Computed values

compound & symmetry & system & theory & remark & result & experiment \\
\hline
V$_{3}$CrO$_{8}$ & Cmmm & +1.5% biaxial strain in the (001) plane, other dimensions held & HSE06 & - & highest spin moment of any atom 2.337 Bohr magnetons & - \\
CuCoF5 & Pnma & - & PBE+U & - & highest spin moment of any atom 3.170 Bohr magnetons & - \\
Na$_{2}$MnZnAs$_{2}$ & P-4m2 & on the lattice of Na2MnZnSb2 & PBE & - & highest spin moment of any atom 3.924 Bohr magnetons & - \\
Cr$_{2}$AlVSe$_{6}$ & R3 & - & PBEsol & - & highest spin moment of any atom 2.924 Bohr magnetons & - \\
cobalt(II) selenide (CoSe) & P6$_{3}$/mmc & - & revPBE & doubtful & highest spin moment of any atom 0.300 Bohr magnetons & - \\
spinel ZnCr2S4 & Fd-3m & - & PBE & - & highest spin moment of any atom 3.059 Bohr magnetons & - \\
SrGeCrNbO$_{6}$ & F-43m & on the lattice of SrSnCrNbO6 & r2SCAN & - & highest spin moment of any atom 2.759 Bohr magnetons & - \\
MnP-type iron arsenide & - & +1.2% biaxial strain in the (010) plane & PBE & - & highest spin moment of any atom 1.210 Bohr magnetons; strain energy 2.946 meV per atom; ⟨σ$_{∥}$⟩ (tension positive) 3.085 GPa & unstrained FeAs (orthorhombic MnP-type, Pnma): ordered moment = 0.5 μB (powder, for Fe, 12 K, neutron diffraction) \\
matlockite-type samarium oxychloride & - & - & r2SCAN & - & highest spin moment of any atom 4.865 Bohr magnetons & - \\
RbAg7Co2O6 & C2/m & - & PBE+U & - & highest spin moment of any atom 2.550 Bohr magnetons & - \\
AgCdVO$_{4}$ & Pnma & - & PBE+U & - & highest spin moment of any atom 0.000 Bohr magnetons & - \\
Ni2Ag3 & P-3m1 & - & PBEsol & - & highest spin moment of any atom 0.150 Bohr magnetons & - \\
LaMnF6 & P42/mcm & - & r2SCAN & - & highest spin moment of any atom 3.750 Bohr magnetons & - \\
Rb$_{3}$Cr$_{5}$O$_{9}$ & P31m & - & r2SCAN & - & highest spin moment of any atom 3.070 Bohr magnetons & - \\
Ir$_{2}$CoAl$_{3}$ & C2/m & +1.2% uniaxial strain along [010] & r2SCAN & - & highest spin moment of any atom 0.897 Bohr magnetons & - \\
Li$_{2}$MnNb$_{2}$O$_{7}$ & I4/mmm & - & r2SCAN & - & highest spin moment of any atom 4.630 Bohr magnetons & - \\
SrGdCuO$_{4}$ & I4mm & - & HSEsol & - & highest spin moment of any atom 6.847 Bohr magnetons & - \\
LiCr$_{2}$InF$_{8}$ & I422 & - & PBEsol & - & highest spin moment of any atom 3.430 Bohr magnetons & - \\
TaVO$_{4}$ & P2/m & - & HSE06 & not the ground state & highest spin moment of any atom 1.547 Bohr magnetons & - \\
F7FeGaTl2 & Imma & - & r2SCAN & - & highest spin moment of any atom 3.690 Bohr magnetons & - \\
vacancy-ordered double perovskite cesium hexachloromolybdate(IV) & Fm-3m & - & HSE03 & - & highest spin moment of any atom 1.455 Bohr magnetons & - \\
manganese telluride (MnTe) & I-4m2 & - & PBEsol & - & highest spin moment of any atom 4.045 Bohr magnetons & MnTe (NiAs type, P63/mmc): ordered moment = 5 μB (for Mn) \\
manganese metasilicate (MnSiO$_{3}$) & R-3 & - & MS2 & - & highest spin moment of any atom 4.474 Bohr magnetons & - \\
Ba$_{3}$CoSb$_{2}$O$_{9}$ & P6$_{3}$/mmc & - & PBE+U & - & highest spin moment of any atom 2.740 Bohr magnetons & ordered moment = 1.35 μB (6-layer polytype, for Co, 2.3 K, powder neutron diffraction) \\
Ca$_{2}$MnP$_{2}$O$_{9}$ & C2/c & - & PBE+U & - & highest spin moment of any atom 3.110 Bohr magnetons & - \\
Sr3Co2O5Cl2 & I4/mmm & +1.5% uniaxial strain along [110], other dimensions held & PBE+D3(BJ) & doubtful & highest spin moment of any atom 1.481 Bohr magnetons & - \\
K$_{6}$IrCrF$_{12}$ & R-3m & - & PBE & - & highest spin moment of any atom 2.807 Bohr magnetons & - \\
S2Te2VW & P3m1 & - & HSE06 & - & highest spin moment of any atom 1.072 Bohr magnetons & - \\
cadmium ferrite (CdFe$_{2}$O$_{4}$) & I4$_{1}$/amd & +4.5% shear strain between [110] and [001] & PBEsol & - & highest spin moment of any atom 3.655 Bohr magnetons; strain energy 4.194 meV per atom; τ$_{shear}$ 2.600 GPa & - \\
FeI$_{3}$O$_{9}$ & P6$_{3}$ & +0.8% uniaxial strain along [0001] & PBE & not the ground state; doubtful & highest spin moment of any atom 3.972 Bohr magnetons; strain energy -0.014 meV per atom & unstrained FeI3O9 (P63): ordered moment = 4.08 μB (for Fe, 1.6 K, neutron powder diffraction) \\
Co$_{2}$Cr$_{3}$O$_{8}$ & P6$_{3}$mc & - & r2SCAN & - & highest spin moment of any atom 2.690 Bohr magnetons & - \\
Li$_{3}$MnNi$_{4}$O$_{8}$ & C2/m & - & r2SCAN & - & highest spin moment of any atom 2.910 Bohr magnetons & - \\